First-principles data

Ca2TiGeO6 (R-3) by hybrid DFT (HSE06) => volume per atom 10.7 Å³ per atom
rhombohedral AlGd2BC2 (R-3m, #166) by DFT (r2SCAN) => volume per atom 14.3 Å³ per atom
triclinic Sr2H2S3O12 (P-1, #2) by r2SCAN+rVV10 => volume per atom 12.1 Å³ per atom
orthorhombic Cr3Ag4K2O12 (Cmcm, #63) by r2SCAN+U => volume per atom 14.8 Å³ per atom
orthorhombic CrMn2Cl6 (Pnnm, #58) by r2SCAN+U => volume per atom 22.7 Å³ per atom
Li2CO3 (Cmc21) by r2SCAN0 => volume per atom 9.4 Å³ per atom; vs experiment: Li2CO3 (C2/c): volume = 9.74 Å³/atom (diffraction)
orthorhombic Mn2CuF6 (Pbcn, #60) by r2SCAN+U => volume per atom 12.2 Å³ per atom
KAcSn2O6 (P4/mmm) by r2SCAN+rVV10 => volume per atom 13.6 Å³ per atom
MgSc2S4 (Fd-3m) by HSEsol => volume per atom 21.1 Å³ per atom; vs experiment: volume = 21.43 Å³/atom (diffraction)
NaYSe2 (R-3m) by r2SCAN+rVV10 => volume per atom 25.2 Å³ per atom
cubic Yb3SbN (Pm-3m, #221) by DFT-PBE => volume per atom 22.0 Å³ per atom
rhombohedral Sn3AgSbTe5 (R3m, #160) by r2SCAN+rVV10 => volume per atom 30.3 Å³ per atom
half-Heusler SnNiU by DFT (r2SCAN) => volume per atom 21.9 Å³ per atom; vs experiment: volume = 21.92 Å³/atom (diffraction)
trigonal ReVBr6 (P31m, #157) by r2SCAN+U+rVV10 => volume per atom 28.2 Å³ per atom
cubic CoCu6O8 (Fm-3m, #225) by DFT (r2SCAN) => volume per atom 12.1 Å³ per atom
LiYP2Se6 (R3) by r2SCAN+D4 => volume per atom 25.4 Å³ per atom